Within r2SCAN meta-GGA, FeKNiP$_{2}$ [P4/nmm] is found to have a volume of 19.0 Å³/atom.
BeCs$_{2}$CuF$_{6}$ [P$\bar{1}$] was studied in r2SCAN meta-GGA, where its volume equals 17.6 Å³/atom.
FeO (ferrous oxide) [Pm$\bar{3}$n] was studied in r2SCAN+U, where its volume equals 15.5 Å³/atom. In experiments on FeO (R-3m), the volume is 10.04 Å³/atom (12 K, diffraction).
CuNaO$_{6}$V$_{2}$ [C2/c] was studied in r2SCAN meta-GGA, where its volume equals 12.4 Å³/atom.
Within r2SCAN meta-GGA, Mn3Cu3GeAs2 [P-62m] is found to have a volume of 14.8 Å³/atom.
RbNaRuO3 [Cmcm] was studied in r2SCAN meta-GGA, where its volume equals 15.4 Å³/atom.
Within DFT (PBE), AgGd$_{3}$Mg$_{5}$ [P$\bar{6}$2m] is found to have a volume of 26.3 Å³/atom.
Br$_{6}$Rb$_{2}$Tc [Fm$\bar{3}$m] was studied in r2SCAN meta-GGA, where its volume equals 32.9 Å³/atom.